fcc Ca (space group Fm-3m, cubic) by LAK -> volume 43.1 Å^3/atom; vs experiment: volume = 43.63 Å³/atom (299 K, diffraction)
Dy3Ga5O12 garnet by r2SCAN+D3 -> volume 11.4 Å^3/atom; vs experiment: volume = 11.65 Å³/atom (300 K, diffraction)
BaNd2CuO5 (space group P4/mbm, tetragonal) by DFT (PBE) -> volume 14.9 Å^3/atom; vs experiment: volume = 14.49 Å³/atom (diffraction)
NaAl11O17 (space group P6_3/mmc, hexagonal) by r2SCAN+rVV10 -> volume 10.5 Å^3/atom; vs experiment: volume = 10.53 Å³/atom (diffraction)
bcc Li by DFT (r2SCAN) -> volume 21.1 Å^3/atom; vs experiment: volume = 21.61 Å³/atom (293 K, diffraction)
Mn5Si3-type Zr5Si3 by B3LYP -> volume 19.7 Å^3/atom; vs experiment: volume = 18.71 Å³/atom (diffraction)
inverse spinel NiFe2O4 (space group Imma, orthorhombic) by vdW-DF-cx -> volume 10.0 Å^3/atom
CaCu5-type LaNi5 (space group P6/mmm, hexagonal) by rev-vdW-DF2 -> volume 14.1 Å^3/atom; vs experiment: volume = 14.42 Å³/atom (diffraction)
chalcopyrite CuAlSe2 by r2SCAN+D4 -> volume 21.4 Å^3/atom; vs experiment: volume = 21.54 Å³/atom (diffraction)
NaLuS2 (space group R-3m) by MS2 -> volume 21.3 Å^3/atom; vs experiment: volume = 21.69 Å³/atom (300 K, diffraction)
NbMn2 (space group P63/mmc) by optB88-vdW -> volume 13.1 Å^3/atom
Sr(NO3)2 (space group Pa-3, cubic) by AM05 -> volume 13.4 Å^3/atom; vs experiment: volume = 13.23 Å³/atom (diffraction)
delta3-MoN by optB86b-vdW -> volume 10.0 Å^3/atom; vs experiment: volume = 10.01 Å³/atom (diffraction)
Na2MnGe2Se6 (space group I4/mcm) by DFT (PBE) -> volume 27.7 Å^3/atom; vs experiment: volume = 26.19 Å³/atom (153 K, diffraction)
zinc-blende BP (space group F-43m) by optB88-vdW -> volume 11.8 Å^3/atom; vs experiment: volume = 11.77 Å³/atom (diffraction)
RbClO3 (space group R3m) by B3LYP -> volume 20.0 Å^3/atom; vs experiment: volume = 17.51 Å³/atom (diffraction)